{"compound": "orthorhombic KMo₂(PO₄)₃", "space_group": "P2₁2₁2₁", "method": "r²SCAN+U", "bulk modulus [GPa]": 96}
{"compound": "orthorhombic Pd₃Cu₂₁Ag₂Au₁₀", "space_group": "Pmmm", "system": "(010)-oriented surface", "method": "r²SCAN", "surface energy [J/m2]": 1.38}
{"compound": "tetragonal Nb₄O₉", "space_group": "P4/m", "method": "HSE06", "calculated least direct gap [eV]": 1.11}
{"compound": "1T-TaSe₂", "method": "r²SCAN+rVV10", "volume [Å³/atom]": 22.1, "expt.": "TaSe2 (P63/mmc): volume 21.75 Å³/atom (diffraction)"}
{"compound": "Sb4TeSe5", "space_group": "P21/c", "system": "(012) surface", "method": "r²SCAN+rVV10", "surface energy [J/m2]": 0.26}
{"compound": "rhombohedral Ca₃TbAu₂As₄", "space_group": "R3̄m", "system": "neutral V(Tb) defect", "method": "r²SCAN", "remark": "4f moments left out", "change of the net moment by a vacancy [μB]": 0.00}
{"compound": "Sc2Te3", "space_group": "C2/m", "method": "r²SCAN+rVV10", "net magnetic moment [μB/atom]": 0.00}
{"compound": "monoclinic MgZn₂Te₃", "space_group": "Cc", "system": "(010)-oriented surface", "method": "r²SCAN", "surface energy [J/m2]": 0.33}